{"compound": "PdCoO2 delafossite", "method": "PBEsol+DMFT", "calculated bandgap energy [eV]": 0.00, "experiment": "band gap = 0 eV (delafossite, metallic, no gap)"}
{"compound": "Al3 V2", "space_group": "P4132, cubic", "method": "LDA", "calculated bandgap energy [eV]": 0.00}
{"compound": "Ag1 As2", "space_group": "P21/c, monoclinic", "method": "LDA", "calculated bandgap energy [eV]": 0.36}
{"compound": "N1 Sc2 Sn1", "system": "(11-20) film, thickness ≈ 10 Å, indices referred to the ordered cell", "method": "WC", "calculated bandgap energy [eV]": 0.00}
{"compound": "AsSe2", "space_group": "C2", "system": "sheet, 2 layers", "method": "HSE03", "calculated bandgap energy [eV]": 2.10}
{"compound": "CaYPt2", "system": "(110) film, about 10 Å thick (on the ordered crystal's own axes), with Ba for the outermost Ca", "method": "HISS", "calculated bandgap energy [eV]": 0.00}
{"compound": "Fe2CoAl", "space_group": "F-43m", "system": "(110) surface, 9.9 Å film", "method": "HISS", "calculated bandgap energy [eV]": 0.00}
{"compound": "(010) Ba1 Ca1 O2 surface", "space_group": "Pnma, orthorhombic", "system": "film thickness 9.2 Å", "method": "HSEsol", "calculated bandgap energy [eV]": 2.09}
{"compound": "Au1 Ba1", "space_group": "Pnma, orthorhombic", "method": "PBEsol", "calculated bandgap energy [eV]": 0.00}
{"compound": "Ta1 W1", "space_group": "P4/nmm, tetragonal", "method": "PBEsol", "calculated bandgap energy [eV]": 0.00}
{"compound": "Hf2MoRu", "space_group": "P4/mmm", "system": "(110) surface, 11.4 Å film", "method": "HSE06", "calculated bandgap energy [eV]": 0.00}
{"compound": "(11-20) Cl6 Li1 Rb1 Te1 surface", "space_group": "P312, trigonal", "system": "film thickness 6.6 Å", "method": "optB88-vdW", "calculated bandgap energy [eV]": 1.38}
{"compound": "Hg1 Te3 Zn2", "space_group": "I-4m2, tetragonal", "method": "HSE12", "calculated bandgap energy [eV]": 1.52}
{"compound": "(11-20) Al1 Ge1 N2 Ti4 surface", "space_group": "P-6m2, hexagonal", "system": "film thickness 7.4 Å", "method": "HISS", "calculated bandgap energy [eV]": 0.00}
{"compound": "Hf3 O11 Sr4 Ti1", "space_group": "Pm, monoclinic", "method": "PBEsol", "calculated bandgap energy [eV]": 0.00}
{"compound": "Ag3 Au1 Cs2 Rb2 S2 Se2", "space_group": "P1, triclinic", "method": "r2SCAN0", "remark": "doubtful: the cells may differ in a second way, such as a distortion that only some of them made, so their differences needn't come from the stated change", "calculated bandgap energy [eV]": 3.57}
{"compound": "As1 In3 P2", "space_group": "C2, monoclinic", "method": "GW (G0W0 from r2SCAN)", "calculated bandgap energy [eV]": 0.98}
{"compound": "(100) Ca2 In1 Ir2 surface", "space_group": "P4/mbm, tetragonal", "system": "film thickness 13.7 Å", "method": "LDA", "calculated bandgap energy [eV]": 0.00}
{"compound": "(010) Ni2 P3 Ti4 surface", "space_group": "Amm2, orthorhombic", "system": "film thickness 5.4 Å", "method": "HSE06", "calculated bandgap energy [eV]": 0.00}
{"compound": "Al1 As2 Ga2 Sb1", "space_group": "Imm2, orthorhombic", "method": "DD-PBE0", "calculated bandgap energy [eV]": 0.85}
{"compound": "Hf2 S2 Se1 Te1", "space_group": "Pm, monoclinic", "method": "OFR2", "remark": "doubtful: the gap is so narrow that the bands may be crossed or inverted", "calculated bandgap energy [eV]": 0.12}
{"compound": "Ti8Zn", "space_group": "I4/mmm", "system": "(001) surface, 7.8 Å film", "method": "WC", "calculated bandgap energy [eV]": 0.00}
{"compound": "La2AgSn2", "space_group": "P4/mbm", "system": "(100) surface, 11.4 Å film", "method": "rMS-RPBEl", "calculated bandgap energy [eV]": 0.00}
{"compound": "TiP4", "space_group": "C2/c", "method": "PBEsol", "calculated bandgap energy [eV]": 0.00}
{"compound": "Ag4 Cu1 Ir1 Ni1", "space_group": "Cm, monoclinic", "method": "HISS", "calculated bandgap energy [eV]": 0.00}
{"compound": "(110) Ag1 Au1 Sb1 surface", "space_group": "F-43m, cubic", "system": "film thickness 18.2 Å", "method": "HSE06", "calculated bandgap energy [eV]": 0.00}
{"compound": "(010) Mo3 Ti1 surface", "space_group": "Immm, orthorhombic", "system": "film thickness 4.4 Å", "method": "r2SCAN", "calculated bandgap energy [eV]": 0.00}
{"compound": "Ir1 Ti3", "space_group": "Fm-3m, cubic", "method": "HSE06", "calculated bandgap energy [eV]": 0.00, "experiment": "Ir1 Ti3 (A15, Pm-3n): band gap = 0 eV (a metal, no gap)"}
{"compound": "Co2 Ni6 Pd1", "space_group": "C2/m, monoclinic", "method": "PBEsol+DMFT", "calculated bandgap energy [eV]": 0.00}
{"compound": "Nb3 Ru5 Ti2", "system": "(100) film, ~13 Å slab cut parallel to {211} of the cubic parent structure, with Co occupying the outermost Ru sites", "method": "HISS", "calculated bandgap energy [eV]": 0.00}
{"compound": "(101) Ba1 Ge2 Rh2 surface", "space_group": "I4/mmm, tetragonal", "system": "film thickness 7.9 Å", "method": "HISS", "calculated bandgap energy [eV]": 0.00}
{"compound": "Ta1 Ti2 Zn1", "space_group": "P4/mmm, tetragonal", "method": "OFR2", "calculated bandgap energy [eV]": 0.00}